Calculated properties

NaScAs2O7 (#5) was studied in MACE-MPA-0 (machine-learned potential), where its heat of formation equals -2.09 eV/atom.
Experiment gives CaCu3Ge4O12 (Im-3) an ordered moment of 1.1 μB (polycrystal, for Cu, 5 K, SQUID saturation magnetization per Cu). Within DFT-r2SCAN, CaCu3Ge4O12 (Im-3) is found to have a VRH shear modulus G of 139.7 GPa, an aggregate Young's modulus Y (VRH) of 349.6 GPa, a C11 of 429.0 GPa, a C12 of 137.3 GPa, a C44 of 135.7 GPa and a largest single-site spin moment (m_max) of 0.684 μ_B.
The (001) facet of InGa2AlSe6 (#15) (6.5 Å film) was studied in DFT-PBEsol, where its valence band maximum below the vacuum level equals 5.91 eV.
The (001) facet of Ti2As (#139) (21.1 Å film) was studied in DFT (LDA), where its WF equals 3.49 eV.
Within DFT-r2SCAN, the (110) facet of InGaAsSb (#17) (17.3 Å film) is found to have a calculated bandgap of 0.66 eV.
Within DFT-HSE06, Zn3Ga2Si3N8 (#35) is found to have a calculated largest energy gap near the Fermi level of 1.677 eV and a calculated E_LUMO − E_HOMO of 1.677 eV.
Within DFT-r2SCAN, the (100) facet of Cu5Sn (#65) (5.7 Å film) is found to have a WF of 4.63 eV.
The point defect Sn_Sb in Sc4SbTe3 (#65) (1 in 4) was studied in DFT-HSE06, where its density of states within about 0.4 eV of the Fermi energy equals 0.515 states/eV per atom.